DFT results

| Crystal | Space group | System | experiment | Functional | Remark | Result |
|---|---|---|---|---|---|---|
| Ti2SiGe | P-6m2 | -1% biaxial strain in the (11-20) plane | - | GGA-PBEsol | - | V/N 16.8 Å^3/atom |
| tetragonal S1 Se1 Zn2 | P-4m2 | (001) plane strained biaxially by +1.5% | - | LAK | - | E(ε) − E(0) 1.915 meV per atom; average in-plane stress (σxx + σyy)/2 (tensile > 0) 0.925 GPa |
| tetragonal Ba3 Hf1 O9 Ti2 | P4/mmm | under an applied pressure of 6 GPa | - | GGA-PBEsol | - | V/N 12.8 Å^3/atom |
| LiMnF3 | R-3 | - | - | HSE06 hybrid DFT | not the ground state | largest local magnetic moment (spin contribution) 4.630 Bohr magnetons |
| La4FeCuO8 | Cmmm | - | - | GGA-PBEsol | - | distance from Fe to its farthest first-shell neighbor 1.883 Å |
| monoclinic Fe1 Mn3 P4 | Pm | (010) plane strained biaxially by +1.5% | - | AM05 | - | magnetic moment per atom 0.44 μB/atom |
| rhombohedral Ge1 Si1 | R-3m | ε = +1.5% along [0001], all other strain components zero | - | HSE06@PBE | - | calculated minimum direct energy gap 1.648 eV |
| orthorhombic Hf1 Ru2 W1 | Pmmm | - | - | LAK | - | density of states N(E) averaged over approximately EF ± 0.2 eV 0.869 states/eV per atom; Fermi velocity averaged over the Fermi surface 4.256 10⁵ m/s |
| monoclinic Al1 Ga1 In1 P3 | Cm | ε = -4.5% along [010], all other strain components zero | - | GGA-PBE | without LO-TO splitting | highest phonon wavenumber at q = 0 (without LO–TO splitting) 438 1/cm |
| monoclinic Pb4 S2 Se1 Te1 | Pm | (100) plane strained biaxially by +2.25% | - | GGA-PBE | - | calculated minimum direct energy gap 0.625 eV |
| Al4TeSeS2 | P3m1 | -1.5% uniaxial strain along [1-100] | - | PBE+D3(BJ) | - | V/N 24.0 Å^3/atom |
| hexagonal Fe3 La1 Si2 | P6/mmm | (0001) plane strained biaxially by +2.4% | - | GGA-PBE | - | V/N 15.4 Å^3/atom |
| brunogeierite (GeFe2O4) | - | - | - | GGA-PBE | - | magnetic moment per atom 1.14 μB/atom |
| tetragonal Fe2 Ni1 | I4/mmm | - | - | WC | - | density of states N(E) averaged over approximately EF ± 0.2 eV 0.768 states/eV per atom; Fermi velocity averaged over the Fermi surface 3.725 10⁵ m/s; spin polarisation near the Fermi level -34.09 %; largest local magnetic moment (spin contribution) 2.513 Bohr magnetons |
| CaCu5-type LaNi5 | P6/mmm | - | volume 14.42 Å³/atom (diffraction) | PET-OMat-S (machine-learned potential) | - | V/N 14.2 Å^3/atom |
| rutile HfO2 | P42/mnm | - | HfO2 (P21/c): highest zone-centre phonon 773 cm⁻¹ (Raman scattering) | GGA-PBEsol | without LO-TO splitting | highest phonon wavenumber at q = 0 (without LO–TO splitting) 787 1/cm |
| orthorhombic Au2 P2 Pb1 | Cmcm | ε_biax = +1.5% in the (001) plane, all other strains zero | - | GGA-PBEsol | - | mean nearest-neighbour (NN) spacing 2.412 Å; shortest Pb–neighbor distance in the first coordination shell 2.918 Å; distance from Pb to its farthest first-shell neighbor 3.299 Å |
| SrGaSn | P63/mmc | - | - | LAK | doubtful: it includes the strain energy of another functional's geometry | formation enthalpy -0.52 eV atom⁻¹ |
| CuPt-ordered In2SbAs | - | - | - | GGA-PBEsol | - | V/N 31.9 Å^3/atom |
| W2SSe3 | - | sheet, +3% uniaxial strain in its plane, at right angles to a shortest lattice vector | - | GGA-PBEsol | doubtful | electron affinity 3.69 eV |
| rhombohedral Bi1 Li1 O3 | R-3c | lattice parameters set to LiNbO3 values | unstrained Bi1 Li1 O3 (Pccn): optical gap 1.8 eV (diffuse reflectance) | r2SCAN meta-GGA | - | calculated minimum direct energy gap 1.727 eV |
| MnCoPd3Cu3 | P-4m2 | - | - | GGA-PBE | - | V/N 13.6 Å^3/atom |
| wurtzite ZnTe | - | - | ZnTe (F-43m): bulk modulus 51 GPa | GGA-PBEsol | - | bulk modulus 52 GPa |
| CaZrPt6B | P4mm | - | - | PET-OMat-S (machine-learned potential) | without LO-TO splitting | highest phonon wavenumber at q = 0 (without LO–TO splitting) 598 1/cm |